Computed values

DFT (PBE) run on BaTi3O6 [P4/mmm] finished: computed bandgap energy = 0.0 eV
GW (G₀W₀@LDA) run on PtHfS4 [#10], (001)-plane biaxial strain: +1.6%, cell clamped out of plane finished: computed bandgap energy = 1.4 eV
DFT (PBEsol) run on monoclinic WO3 [P21/c] finished: c = 7.699 Å, D_calc = 7.002 g cm⁻³, nearest-neighbor distance averaged over all atoms = 1.809 Å, conventional-cell β = 90.37 °, shortest O–neighbor distance in the first coordination shell = 1.790 Å; vs experimental value: a = 7.297, b = 7.528, c = 7.68 Å (monoclinic, powder, P21/n setting, XRD Rietveld refinement, on the paper's own axes), density 7.16 g/cm³
PET-OMat-S (machine-learned potential) run on In3Al5Au4 [#111] finished: ΔE_f = -0.3 eV per atom
MACE-MPA-0 (machine-learned potential) run on Sn2In3Ni3 [#25] finished: ΔE_f = 0.0 eV per atom
PBE+D3(BJ) run on AlB3N4 [P-6m2] finished: average electron effective mass = 0.87 m_e
r²SCAN+rVV10 run on romarchite (SnO), +1.5% equibiaxial strain in (001) finished: energy difference ΔE with respect to the unstrained lattice = 4.122 meV per atom, average in-plane stress (tensile positive) = 2.741 GPa
DFT (PBE) run on Be3ZnO4 [Amm2], +2.25% uniaxial strain along [010], other dimensions held finished: nearest-neighbor distance averaged over all atoms = 1.675 Å, shortest Zn–neighbor distance in the first coordination shell = 1.909 Å, longest Zn bond length in the first coordination shell = 1.978 Å
rigid-ion Morse (force field) run on SnSi2O6 [#5] finished: cell volume per atom = 15 Å^3/atom
hybrid DFT (HSE06) run on In3GaSbP3 [R3m], -0.5% biaxial strain in the (0001) plane finished: computed lowest direct band-gap energy E_dir = 0.856 eV
DFT (PBEsol) run on CoNiO2 [#166], +0.75% equibiaxial strain in (0001) finished: Fermi-surface average of v_F = 2.320 10⁵ m/s, energy difference ΔE with respect to the unstrained lattice = 0.899 meV per atom, average in-plane stress (tensile positive) = 2.358 GPa
DFT (PBEsol) run on VTiSe2Te2, sheet, -2% equibiaxial in-plane strain finished: density of states within about 0.2 eV of the Fermi energy = 0.612 states/eV per atom, near-E_F spin polarization = 29.69 %, largest local magnetic moment (spin contribution) = 1.035 μ_B, energy difference ΔE with respect to the unstrained lattice = 6.788 meV per atom, mean normal membrane stress (tension positive) = -1.549 N/m
DFT (PBE) run on InGaAs2 [C2], C2 order finished: ΔE_f = -0.3 eV per atom
PBEsol+D3(BJ) run on CaO finished: cell volume per atom = 13 Å^3/atom; vs experimental value: volume 13.94 Å³/atom (298 K, diffraction)
PBE+U run on MnFCl [F-43m] (remark: not the ground state) finished: magnetization M = 1.7 μ_B/atom
revTPSS run on TiWTa4C6 [#12], +2.4% equibiaxial strain in (100) finished: computed bandgap energy = 0.0 eV
DFT (r2SCAN) run on Cd4CaSrP4 [#12] finished: direction-averaged hole mass m_h (harmonic mean) = 0.211 m_e
GFN1-xTB (tight binding) run on In5P3As2 [R3m], +1.2% biaxial strain in the (0001) plane finished: energy difference ΔE with respect to the unstrained lattice = 2.477 meV per atom, average in-plane stress (tensile positive) = 1.219 GPa
AM05 run on Al2Zr5C3 [#166], -0.8% equibiaxial strain in (11-20) finished: density of states within about 0.2 eV of the Fermi energy = 0.308 states/eV per atom
GFN1-xTB (tight binding) run on wurtzite SiGe [#186] finished: shear modulus (VRH average) = 37.49 GPa, Young's modulus E in the Hill approximation = 96.56 GPa, energy per atom referenced to the Pmm2 structure = 18.43 meV per atom
DFT (LDA) run on BP [#187], +2% equibiaxial strain in (0001) finished: energy difference ΔE with respect to the unstrained lattice = 19.83 meV per atom, average in-plane stress (tensile positive) = 9.941 GPa
DFT (PBE) run on Bi2Br2ClI3, sheet finished: unit-cell parameter a = 7.597 Å, b-axis lattice constant = 13.01 Å, nearest-neighbor distance averaged over all atoms = 2.922 Å, thickness d from the bottommost to the topmost atom = 3.817 Å
DFT (PBEsol) run on AcBr3 [#176] finished: average electron effective mass = 0.76 m_e
DFT (PBE) run on HfTi2O6 [C222] finished: min. optical phonon freq. at Γ (imag. as negative) = 14.83 cm-1, one-third of the trace of the high-frequency dielectric tensor = 3.237
DFT (r2SCAN) run on Pb3CdSeTe3 [Pmmm], -3.6% uniaxial strain along [010] finished: cell volume per atom = 31 Å^3/atom
PET-OMat-S (machine-learned potential) run on TiPtSi2 [Pmmm], -2.4% uniaxial strain along [010] finished: energy difference ΔE with respect to the unstrained lattice = 0.830 meV per atom, tension-positive uniaxial stress = -0.422 GPa
DFT (PBEsol) run on MoW2ZrN4 [#10], -3% equibiaxial strain in (001) finished: density of states within about 0.2 eV of the Fermi energy = 0.400 states/eV per atom, energy difference ΔE with respect to the unstrained lattice = 45.23 meV per atom, average in-plane stress (tensile positive) = -24.07 GPa
DFT (r2SCAN) run on BiSbSe3 [#160], at 8 GPa finished: unit-cell parameter a = 3.959 Å, c = 26.36 Å, D_calc = 7.905 g cm⁻³, nearest-neighbor distance averaged over all atoms = 2.795 Å
DFT (PBE) run on TlZn9Cr3 [#42] finished: magnetization M = 0.2 μ_B/atom
WC run on AlIn3P4 [#215], -2.4% equibiaxial strain in (001) finished: average electron effective mass = 0.13 m_e
MACE-MPA-0 (machine-learned potential) run on CuMnP [P4/nmm] (remark: without LO-TO splitting) finished: highest Γ-point phonon frequency = 351 cm-1
DFT (PBE) run on TaTiGe2 [#65], at 5 GPa (remark: doubtful) finished: Fermi-surface average of v_F = 4.358 10⁵ m/s